Computed values

r²SCAN run on Ta4C3N (No. 221) finished: shear modulus (Hill average) = 217.8 GPa, Young's modulus (Hill average) = 539.5 GPa, elastic constant C11 = 782.8 GPa, elastic constant C12 = 124.4 GPa, elastic constant C44 = 164.2 GPa, Poisson's ratio (Hill average) = 0.238
PET-OMAD-S (machine-learned potential) run on Mg2AgZn (No. 225) finished: shear modulus (Hill average) = 24.50 GPa, Young's modulus (Hill average) = 64.88 GPa, elastic constant C11 = 71.45 GPa, elastic constant C12 = 56.56 GPa, elastic constant C44 = 51.23 GPa, Poisson's ratio (Hill average) = 0.324
PET-OMat-S (machine-learned potential) run on InAl2Sb3 (No. 156) finished: shear modulus (Hill average) = 22.69 GPa, Young's modulus (Hill average) = 58.21 GPa, elastic constant C11 = 78.02 GPa, elastic constant C12 = 29.68 GPa, elastic constant C13 = 24.89 GPa, elastic constant C33 = 86.94 GPa
PET-MAD-S 1.6 (machine-learned potential) run on HfMoN2 (P-6m2) finished: shear modulus (Hill average) = 156.0 GPa, Young's modulus (Hill average) = 383.8 GPa, elastic constant C11 = 451.4 GPa, elastic constant C12 = 174.0 GPa, elastic constant C13 = 93.90 GPa, elastic constant C33 = 509.3 GPa
MACE-MPA-0 (machine-learned potential) run on HgZn2SSe2 (No. 44) finished: shear modulus (Hill average) = 20.85 GPa, Young's modulus (Hill average) = 55.38 GPa
PET-OMat-S (machine-learned potential) run on fcc Cu finished: shear modulus (Hill average) = 48.79 GPa, Young's modulus (Hill average) = 131.6 GPa, elastic constant C11 = 177.6 GPa, elastic constant C12 = 128.9 GPa, elastic constant C44 = 77.43 GPa, Poisson's ratio (Hill average) = 0.349; vs observed: shear modulus 48.3 GPa (fcc), Young's modulus 130 GPa (fcc, 298 K), C11 168 GPa (fcc, single crystal, 298 K), C12 121.4 GPa (single crystal, 300 K), C44 75.3 GPa (cubic, single crystal, 298 K, adiabatic), Poisson's ratio 0.34 (fcc, 298 K)
PET-MAD-S 1.6+D3(BJ) (machine-learned potential) run on YSc2InN4 (No. 67) finished: shear modulus (Hill average) = 129.6 GPa, Young's modulus (Hill average) = 315.1 GPa, highest zone-centre vibration of the computed cell = 676.0 cm⁻¹, energy relative to the I4/mmm order = -15.88 meV/atom
EAM (force field) run on CuCo6Ni5 (No. 156) finished: shear modulus (Hill average) = 69.45 GPa, Young's modulus (Hill average) = 182.9 GPa, elastic constant C11 = 275.5 GPa, elastic constant C12 = 141.8 GPa, elastic constant C13 = 92.43 GPa, elastic constant C33 = 295.0 GPa
EAM (force field) run on Co3Pt2Pd2 (I4/mmm) (remark: doubtful: it relaxed to a cell whose proportions differ from the given one's by over 8%) finished: shear modulus (Hill average) = 57.65 GPa, Young's modulus (Hill average) = 159.7 GPa, elastic constant C11 = 306.4 GPa, elastic constant C12 = 191.5 GPa, elastic constant C13 = 217.6 GPa, elastic constant C33 = 238.4 GPa
MACE-MPA-0 (machine-learned potential) run on HfNbN2 (No. 156) (remark: doubtful: it relaxed to a cell whose proportions differ from the given one's by over 8%) finished: shear modulus (Hill average) = 38.65 GPa, Young's modulus (Hill average) = 109.0 GPa, elastic constant C11 = 269.9 GPa, elastic constant C12 = 177.9 GPa, elastic constant C13 = 184.2 GPa, elastic constant C33 = 213.6 GPa
SevenNet-l3i5 (machine-learned potential) run on Cd6SSe5 (No. 146) finished: shear modulus (Hill average) = 13.85 GPa, Young's modulus (Hill average) = 37.80 GPa, elastic constant C11 = 65.66 GPa, elastic constant C12 = 39.93 GPa, elastic constant C13 = 33.16 GPa, elastic constant C33 = 75.36 GPa
SevenNet-l3i5 (machine-learned potential) run on Mn6IrCoN2 (No. 225) finished: shear modulus (Hill average) = 34.57 GPa, Young's modulus (Hill average) = 94.54 GPa, elastic constant C11 = 159.4 GPa, elastic constant C12 = 98.21 GPa, elastic constant C44 = 37.52 GPa
PET-OMat-S (machine-learned potential) run on ZrTaN2 (P-3m1) finished: shear modulus (Hill average) = 134.3 GPa, Young's modulus (Hill average) = 343.8 GPa, elastic constant C11 = 401.0 GPa, elastic constant C12 = 132.7 GPa, elastic constant C13 = 205.0 GPa, elastic constant C33 = 498.2 GPa
GGA-PBE run on AuCu3-type YSn3 (Pm-3m) finished: shear modulus (Hill average) = 17.07 GPa, Young's modulus (Hill average) = 46.56 GPa, elastic constant C11 = 68.75 GPa, elastic constant C12 = 51.23 GPa, elastic constant C44 = 26.62 GPa, Drude plasma energy (mean over directions) = 7.275 eV
SevenNet-0 (machine-learned potential) run on HfWN2 (No. 187) finished: shear modulus (Hill average) = 73.25 GPa, Young's modulus (Hill average) = 202.5 GPa, elastic constant C11 = 411.7 GPa, elastic constant C12 = 263.3 GPa, elastic constant C13 = 193.0 GPa, elastic constant C33 = 453.8 GPa
PET-OMat-S (machine-learned potential) run on YScGa2N4 (No. 10), in the YScAl2N4 lattice finished: shear modulus (Hill average) = 92.38 GPa, Young's modulus (Hill average) = 244.7 GPa
GFN1-xTB (tight binding) run on TaW6 (Fmmm) finished: shear modulus (Hill average) = 138.7 GPa, Young's modulus (Hill average) = 357.6 GPa
PET-OMat-S (machine-learned potential) run on Au2Ni3Sn2 (Cm) finished: shear modulus (Hill average) = 27.06 GPa, Young's modulus (Hill average) = 75.25 GPa, Poisson's ratio (Hill average) = 0.391, longitudinal speed of sound in a polycrystal = 3.646 km/s, transverse speed of sound in a polycrystal = 1.544 km/s, elastic Debye temperature = 202.6 K
r²SCAN run on InSb-I finished: shear modulus (Hill average) = 22.59 GPa, Young's modulus (Hill average) = 57.84 GPa, elastic constant C11 = 64.09 GPa, elastic constant C12 = 33.82 GPa, elastic constant C44 = 29.54 GPa, Poisson's ratio (Hill average) = 0.280; vs observed: shear modulus 22.1 GPa (isotropic average of measured elastic constants), Young's modulus 61.9 GPa (zincblende, isotropic polycrystal average), C11 64.7 GPa (single crystal, 298 K), C12 36.7 GPa (zincblende, 298 K), C44 30.2 GPa (cubic, single crystal, 298 K), Poisson's ratio 0.27 (sphalerite)
PET-OMat-S (machine-learned potential) run on Sc2AlN3 (P-3m1) finished: shear modulus (Hill average) = 136.2 GPa, Young's modulus (Hill average) = 335.4 GPa, elastic constant C11 = 407.8 GPa, elastic constant C12 = 119.6 GPa, elastic constant C13 = 92.83 GPa, elastic constant C33 = 448.9 GPa
SevenNet-l3i5 (machine-learned potential) run on SnSi2Ge3 (No. 156) finished: shear modulus (Hill average) = 28.57 GPa, Young's modulus (Hill average) = 74.94 GPa, elastic constant C11 = 107.1 GPa, elastic constant C12 = 48.30 GPa, elastic constant C13 = 43.60 GPa, elastic constant C33 = 110.6 GPa
MACE-MPA-0 (machine-learned potential) run on Mg2HfSiO6 (R3), on the lattice of Mg2TiSiO6 finished: shear modulus (Hill average) = 100.5 GPa, Young's modulus (Hill average) = 255.9 GPa, elastic constant C11 = 375.1 GPa, elastic constant C12 = 160.6 GPa, elastic constant C13 = 96.10 GPa, elastic constant C33 = 272.8 GPa
PET-OMAD-S (machine-learned potential) run on Mg2CdSbCl3 (No. 123) finished: shear modulus (Hill average) = 26.49 GPa, Young's modulus (Hill average) = 67.32 GPa, elastic constant C11 = 88.17 GPa, elastic constant C12 = 18.99 GPa, elastic constant C13 = 30.54 GPa, elastic constant C33 = 108.4 GPa
GFN1-xTB (tight binding) run on Ag (Fm-3m) finished: shear modulus (Hill average) = 21.69 GPa, Young's modulus (Hill average) = 61.16 GPa, elastic constant C11 = 131.3 GPa, elastic constant C12 = 104.0 GPa, elastic constant C44 = 29.62 GPa; vs observed: shear modulus 29 GPa (polycrystal, cast block, average over directions, torsion), Young's modulus 83 GPa (fcc), C11 124 GPa (A1, single crystal, 298 K, adiabatic), C12 90.7 GPa (single crystal), C44 46.5 GPa (single crystal, 300 K)
SevenNet-l3i5 (machine-learned potential) run on ThOSe (No. 129) finished: shear modulus (Hill average) = 47.20 GPa, Young's modulus (Hill average) = 124.4 GPa, elastic constant C11 = 203.0 GPa, elastic constant C12 = 100.3 GPa, elastic constant C13 = 85.18 GPa, elastic constant C33 = 120.7 GPa
PET-MAD-S 1.6 (machine-learned potential) run on ε-Fe finished: shear modulus (Hill average) = 158.8 GPa, Young's modulus (Hill average) = 398.0 GPa, elastic constant C11 = 490.7 GPa, elastic constant C12 = 154.3 GPa, elastic constant C13 = 144.5 GPa, elastic constant C33 = 550.3 GPa; vs observed: Fe (Im-3m): Young's modulus 197 GPa (298 K); Fe (α, Im-3m): shear modulus 82 GPa (293 K)
PET-OMAD-S (machine-learned potential) run on BeCd3S2Se2 (No. 156) finished: shear modulus (Hill average) = 18.09 GPa, Young's modulus (Hill average) = 49.24 GPa, elastic constant C11 = 76.80 GPa, elastic constant C12 = 45.62 GPa, elastic constant C13 = 44.66 GPa, elastic constant C33 = 118.8 GPa
PET-OMat-S (machine-learned potential) run on rock-salt SnTe (Fm-3m) finished: shear modulus (Hill average) = 21.08 GPa, Young's modulus (Hill average) = 53.90 GPa, elastic constant C11 = 106.9 GPa, elastic constant C12 = 7.38 GPa, elastic constant C44 = 10.83 GPa, Poisson's ratio (Hill average) = 0.279; vs observed: shear modulus 19.7 GPa (ultrasonic pulse echo), Young's modulus 51.2 GPa (ultrasonic pulse echo), C11 112.5 GPa (298 K), C12 7.5 GPa (298 K), C44 11.72 GPa (298 K), Poisson's ratio 0.267 (isotropic average of measured elastic constants)
PET-OMat-S (machine-learned potential) run on Pt7Au (Fm-3m) finished: shear modulus (Hill average) = 44.35 GPa, Young's modulus (Hill average) = 125.1 GPa, elastic constant C11 = 265.4 GPa, elastic constant C12 = 218.6 GPa, elastic constant C44 = 67.96 GPa, Poisson's ratio (Hill average) = 0.411
PET-OMat-S (machine-learned potential) run on Al4In7GaN12 (No. 156) finished: shear modulus (Hill average) = 70.18 GPa, Young's modulus (Hill average) = 180.4 GPa, elastic constant C11 = 246.3 GPa, elastic constant C12 = 88.99 GPa, elastic constant C13 = 73.73 GPa, elastic constant C33 = 298.2 GPa
PET-OMAD-S (machine-learned potential) run on Ti2NbMoAl12 (No. 47) finished: shear modulus (Hill average) = 81.36 GPa, Young's modulus (Hill average) = 197.7 GPa
SevenNet-0 (machine-learned potential) run on In4P2AsSb (No. 111) finished: shear modulus (Hill average) = 16.08 GPa, Young's modulus (Hill average) = 43.03 GPa, elastic constant C11 = 62.77 GPa, elastic constant C12 = 35.72 GPa, elastic constant C13 = 34.95 GPa, elastic constant C33 = 61.77 GPa